DFT results

With G0W0 with the Bethe-Salpeter equation (from r²SCAN), we obtain for MgAl2H8 (P2) (remark: estimated for the indirect exciton, with the direct one at 5.83 eV) a calculated Eg^opt (G0W0+BSE) of 5.72 eV.

Calculations on MgSiF6 (magnesium fluosilicate) (Fm-3m, cubic) with G0W0 with the Bethe-Salpeter equation (from r²SCAN) yield a calculated Eg^opt (G0W0+BSE) of 11.37 eV, a lowest zero-momentum exciton energy EX (G0W0/BSE) of 11.37 eV and a calculated binding energy of the exciton associated with the optical gap of 1.96 eV.

With G0W0 with the Bethe-Salpeter equation (from r²SCAN), we obtain for K2NiF4-type dibarium stannate (remark: estimated for the indirect exciton, with the direct one at 4.81 eV) a calculated Eg^opt (G0W0+BSE) of 4.43 eV.

Calculations on LiPO3 (lithium metaphosphate) (C2/c, monoclinic) with G0W0 with the Bethe-Salpeter equation (from r²SCAN) (remark: estimated for the indirect exciton, with the direct one at 8.91 eV) yield a calculated Eg^opt (G0W0+BSE) of 8.81 eV.

Calculations on cubic BaZrO3 (Pm-3m) with G0W0 with the Bethe-Salpeter equation (from r²SCAN) (remark: estimated for the indirect exciton, with the direct one at 5.14 eV) yield a calculated Eg^opt (G0W0+BSE) of 4.83 eV. In the lab, it shows a band gap of 5.0 eV (perovskite, powder, optical spectroscopy).

Calculations on K2Ge4O9 (P63/m) with G0W0 with the Bethe-Salpeter equation (from r²SCAN) (remark: estimated for the indirect exciton, with the direct one at 5.51 eV) yield a calculated Eg^opt (G0W0+BSE) of 5.30 eV.

With G0W0 with the Bethe-Salpeter equation (from r²SCAN), we obtain for tetragonal lithium metaborate a calculated Eg^opt (G0W0+BSE) of 10.18 eV, a lowest zero-momentum exciton energy EX (G0W0/BSE) of 10.27 eV and a calculated binding energy of the exciton associated with the optical gap of 0.65 eV. Experimentally, LiBO2 (P21/c) has an optical gap of 7.56 eV (vacuum-UV transmission cutoff).